Calculated properties

| crystal | space group | system | functional | remark | result | lab value |
|---|---|---|---|---|---|---|
| NaMnAsO4 | Pnma | - | PBE | not the ground state | a 10.90 Å; b-axis length 6.478 Å; c 5.233 Å; density 3.896 g/cm³; ⟨d_NN⟩ 1.866 Å | a = 10.853, b = 6.383, c = 5.157 Å (diffraction, on the paper's own axes) |
| intermetallic CuFe2Co2Ni7 | P-4m2 | - | MACE-MPA-0 (machine-learned potential) | - | C44 131.5 GPa; VRH Poisson's ratio 0.287; longitudinal wave velocity of the polycrystalline aggregate 6.085 km/s; polycrystalline shear wave velocity 3.327 km/s; θ_D from elastic constants 493.7 K | - |
| TiWZn6 | P4/mmm | +3% biaxial strain in the (001) plane, other dimensions held | LDA | - | ⟨d_NN⟩ 2.718 Å; shortest bond length from Zn to its first coordination sphere 2.716 Å; largest Zn–ligand distance in the first coordination shell 2.749 Å | - |
| intermetallic Sc3Ru2 | P6_3/m | - | PBE | doubtful | near-Fermi-level density of states (DOS, window half-width ≈ 0.2 eV) 0.503 states/eV per atom | - |
| tantalum phosphide (TaP) | P-6m2 | - | r²SCAN | - | mean atomic volume 15.8 Å3/atom | - |
| cubic GeTe | - | - | AM05 | doubtful: it includes the strain energy of another functional's geometry | E − E(R3m) 10.48 meV/atom | - |
| intermetallic NbNiAl2 | I-4m2 | -1.5% biaxial strain parallel to (001) | PBE | - | near-Fermi-level density of states (DOS, window half-width ≈ 0.2 eV) 0.841 states/eV per atom; strain energy E_s 4.351 meV/atom; average in-plane normal stress (+ tensile, − compressive) -3.307 GPa | - |
| LiHgB2Si2 | P-3m1 | at 3 GPa | PET-OMAD-S (machine-learned potential) | - | mean atomic volume 13.5 Å3/atom | - |
| ZrGeO4 | I-4m2 | +3% biaxial strain in the (110) plane | rigid-ion Morse (force field) | doubtful: it relaxed to a cell whose proportions differ from the given one's by over 8% | strain energy E_s 18.97 meV/atom; average in-plane normal stress (+ tensile, − compressive) 8.102 GPa | - |
| sodium nickel oxide (NaNiO2) | Cmcm | NSP calculation | LDA | doubtful: the average over energy may be far from the value at the Fermi level itself, and can even change the other way | near-Fermi-level density of states (DOS, window half-width ≈ 0.4 eV) 0.680 states/eV per atom | - |
| hafnium molybdenum zirconium telluride (HfMoZr2Te8) | - | free-standing 2D crystal | HSE03 | - | calculated band gap 0.00 eV | - |
| PtSSe | - | free-standing 2D crystal, ε_biax = -3% in plane | PBEsol | - | IP 5.80 eV | - |
| strontium zinc sulfide (SrZn4S5) | R-3m | - | PBEsol | - | density 4.784 g/cm³; ⟨d_NN⟩ 2.568 Å; a 3.685 Å; c 45.10 Å; average distance from the Zn site to its 6 nearest neighbors 2.546 Å | - |
| ordered In0.8Al0.2P | Imm2 | - | PBE | - | electron effective mass 0.07 m0 | - |
| ordered Sn0.5Si0.5O2 | Cmmm | -3% biaxial strain in (001), no Poisson relaxation | r²SCAN | - | static dielectric constant ε_0 11.5 | - |
| iron cobalt nickel boride (FeCo2NiB2) | Cm | +1% biaxial strain parallel to (001) | PET-OMat-S (machine-learned potential) | - | strain energy E_s 2.216 meV/atom; average in-plane normal stress (+ tensile, − compressive) 3.996 GPa | - |
| intermetallic Fe3Co2Mn | P-3m1 | +1% biaxial strain parallel to (10-10) | LDA | - | near-Fermi-level density of states (DOS, window half-width ≈ 0.2 eV) 1.118 states/eV per atom; spin polarisation near the Fermi level 22.06 %; largest atomic spin magnetic moment 2.596 Bohr magnetons | - |
| lithium cobalt vanadium oxide (Li3Co2VO6) | C2/m | ε_[010] = -2%, uniaxial | PBEsol | - | a 14.81 Å; b-axis length 2.774 Å; c 5.004 Å; density 4.891 g/cm³; ⟨d_NN⟩ 1.961 Å; shortest bond length from V to its first coordination sphere 1.969 Å | - |
| alpha-LiAlO2 | - | +2% biaxial strain parallel to (0001) | PBE | - | mean atomic volume 8.6 Å3/atom | unstrained LiAlO2 (P41212): volume = 10.43 Å³/atom (345 K, diffraction) |
| rock-salt InAs | Fm-3m | - | PET-OMAD-S (machine-learned potential) | - | G_Hill 26.24 GPa; Young's modulus (Voigt–Reuss–Hill average) 69.82 GPa; C11 151.3 GPa; C12 27.41 GPa; C44 13.48 GPa; VRH Poisson's ratio 0.331 | InAs (F-43m): shear modulus = 28 GPa, Young's modulus = 76 GPa (polycrystal), Poisson's ratio = 0.282 (isotropic average of measured elastic constants) |
| intermetallic Ir4ZrGa3 | Im-3m | - | PBEsol | - | near-Fermi-level density of states (DOS, window half-width ≈ 0.2 eV) 0.615 states/eV per atom | - |
| WAl5 | P6322 | +0.8% uniaxial strain along [0001] | PET-MAD-S 1.6 (machine-learned potential) | - | mean atomic volume 15.1 Å3/atom | - |
| gold beryllium antimonide (AuBeSb) | P6_3mc | - | PBEsol | - | density 9.255 g/cm³; ⟨d_NN⟩ 2.457 Å; a 4.336 Å; c 7.221 Å; average distance from the Au site to its 14 nearest neighbors 3.311 Å | - |
| Sb2Te3 | - | sheet | LDA | - | min. optical phonon freq. at Γ (imag. as negative) 49.15 1/cm | - |
| thorium technetium silicide (ThTc2Si2) | I4/mmm | +0.8% biaxial strain parallel to (001) | PBEsol | - | min. optical phonon freq. at Γ (imag. as negative) 91.51 1/cm | - |
| GaAlPSb | Pmm2 | - | PBE+D3 | doubtful: the gap is so narrow that the bands may be inverted | hole effective mass (harmonic mean over directions) 0.140 m0 | - |
| NaTl-type LiCd | - | - | rVV10 | - | incompressibility 36 GPa | - |
| Au | - | under 8 GPa pressure | PBEsol | - | mean atomic volume 16.3 Å3/atom | Au (Fm-3m) at ambient pressure: volume = 16.96 Å³/atom (diffraction) |
| HfCo6Ge6 | P6/mmm | +2.4% biaxial strain in the (0001) plane | PBEsol | - | mean atomic volume 13.1 Å3/atom | - |
| TaRuO4 | Cmmm | - | PBEsol | - | near-Fermi-level density of states (DOS, window half-width ≈ 0.2 eV) 0.621 states/eV per atom | - |
| Cd3S2Se | P2/m | -2.4% biaxial strain in (001), no Poisson relaxation | PBE+rVV10L | - | near-Fermi-level density of states (DOS, window half-width ≈ 0.4 eV) 0.092 states/eV per atom | - |
| Ga3AlAsSb3 | P3m1 | - | PBEsol | - | near-Fermi-level density of states (DOS, window half-width ≈ 0.2 eV) 0.036 states/eV per atom | - |